Computed values

AuAlS2 (space group Pccm, no. 49)
functional: PET-OMat-S+D3(BJ) (machine-learned potential)
B_0: 28 GPa

NbV3O10 (space group Pm, no. 6)
functional: rVV10
remark: doubtful: the cell and its end members may not have kept one structure
energy of mixing ΔE_mix (reference states: V2O5 and Nb2O5, both in space group P21/m): 13.46 meV per atom

MgV2S6 (space group C2/m, no. 12), under biaxial strain of +3% in the (001) plane
functional: r²SCAN
remark: without LO-TO splitting
ω_max(Γ): 535 cm⁻¹

Au4SnSiBi4 (space group Pm)
functional: HISS
computed E_gap: 0.0 eV

Mn2FePt9 (space group P-3m1, no. 164)
functional: GGA-PBEsol
net magnetic moment μ: 1.1 Bohr magnetons per atom

In3Ga2Sb3Te3 (space group Pmm2, no. 25)
functional: PET-OMat-S (machine-learned potential)
arithmetic mean of the Voigt and Reuss shear moduli: 13.36 GPa
Hill Young's modulus E_H: 33.59 GPa
maximum phonon frequency at Γ (simulation cell): 201.5 cm⁻¹
energy of mixing ΔE_mix (reference states: Ga5Sb3Te3 and In5Sb3Te3, both in space group Pmm2): 3.054 meV per atom
ν (Hill average): 0.257
polycrystalline longitudinal sound velocity: 2.798 km/s

RbNaMgO2 (space group C2/c, no. 15), under biaxial strain of +1.5% in the (001) plane
functional: r²SCAN
remark: without LO-TO splitting
ω_max(Γ): 556 cm⁻¹

Ta3MoGa2C2 (space group P3m1, no. 156)
functional: HSE
formation energy per atom: -0.5 eV atom⁻¹

Sr2NiO2F2 (space group I4/mmm, no. 139)
functional: GGA-PBEsol
remark: without LO-TO splitting
ω_max(Γ): 479 cm⁻¹

rock salt ZrC, (110)-plane biaxial strain: +3%, cell clamped out of plane
functional: r²SCAN
nearest-neighbor distance averaged over all atoms: 2.391 Å
shortest C–neighbor distance in the first coordination shell: 2.391 Å
largest C–ligand distance in the first coordination shell: 2.426 Å

MgZr4Ag (space group P4/mmm)
functional: r²SCAN
average volume per atom: 22 Å^3/atom

SrSnCl6 (space group Fm-3m, no. 225)
functional: SevenNet-0 (machine-learned potential)
average volume per atom: 39 Å^3/atom

BaMgHg2Al2 (space group P-3m1)
functional: SCAN
average volume per atom: 24 Å^3/atom

Ga2AlBP4 (space group R3m)
functional: PET-OMAD-S (machine-learned potential)
lowest Γ-point phonon frequency excluding acoustic modes (imaginary reported as negative): 67.05 cm⁻¹

Hf2SnS6 (space group P-3m1, no. 164), 1 GPa
functional: HSE06+D3
computed lowest direct bandgap: 2.561 eV

SrAg2S2 (space group P-3m1, no. 164)
functional: SCAN
average volume per atom: 22 Å^3/atom

CdPbF6 (space group R-3, no. 148)
functional: GGA-PBEsol
lowest Γ-point phonon frequency excluding acoustic modes (imaginary reported as negative): 92.36 cm⁻¹
mean clamped-ion dielectric constant: 2.713
n_avg (long-wavelength limit, mean over directions): 1.647
birefringence (n_e − n_o): 0.033

GaCuOS (space group R-3m, no. 166)
functional: GGA-PBEsol
computed E_gap: 0.0 eV

CuAl3As2Te2 (space group P-4m2), on the lattice of CuGa3As2Te2
functional: HSE
nearest-neighbor distance averaged over all atoms: 2.516 Å
Al-site bond length averaged over the 4 nearest neighbours: 2.529 Å

Pt2AgAu (space group P2/m, no. 10), under biaxial strain of +1% in the (001) plane
functional: PET-MAD-S 1.6 (machine-learned potential)
lowest Γ-point phonon frequency excluding acoustic modes (imaginary reported as negative): 68.44 cm⁻¹

Fr6Te2SeS (space group P3, no. 143)
functional: r²SCAN
average volume per atom: 50 Å^3/atom

HfPdGa (space group P-6m2, no. 187)
functional: PET-OMat-S (machine-learned potential)
formation energy per atom: -0.7 eV atom⁻¹

Re4S4Te3Se (space group R3m, no. 160), under biaxial strain of -0.5% in the (0001) plane
functional: rev-vdW-DF2
density of states N(E) averaged over approximately E_F ± 0.4 eV: 0.149 states/eV per atom
ΔE vs. the undeformed cell: 0.611 meV per atom
mean biaxial stress (tension positive): -0.899 GPa

TaAuPtPd (space group I-4m2, no. 119)
functional: SevenNet-0 (machine-learned potential)
formation energy per atom: -0.4 eV atom⁻¹

Co2Al2Ge (space group P-3m1, no. 164)
functional: r²SCAN
c-axis resistivity–mean free path product: 16.60 10⁻¹⁶ Ω m²

Au2MgSiTe4 (space group I-4, no. 82)
functional: r²SCAN
computed E_gap: 0.5 eV

In2AlPAs2 (space group P3m1, no. 156)
functional: LDA
computed E_gap: 0.3 eV

SrMg2PAs (space group P3m1, no. 156)
functional: GGA-PBEsol
static ε_r: 15

CdZn4Se5 (space group I-4m2, no. 119)
functional: r²SCAN
computed E_gap: 1.6 eV
experiment: Cd0.2Zn0.8Se (alloy, zincblende, F-43m): band gap = 2.37 eV (film, 300 K, spectroscopic ellipsometry)

Mg2CdZnO4 (space group P4mm, no. 99), under biaxial strain of -3% in the (001) plane
functional: MACE-MPA-0+D3(BJ) (machine-learned potential)
average volume per atom: 11 Å^3/atom

Y3CuAl3Ge2 (space group P-62m)
functional: AM05
average volume per atom: 19 Å^3/atom

HgZnCdSe3 (space group Cc)
functional: Stillinger-Weber (force field)
average volume per atom: 26 Å^3/atom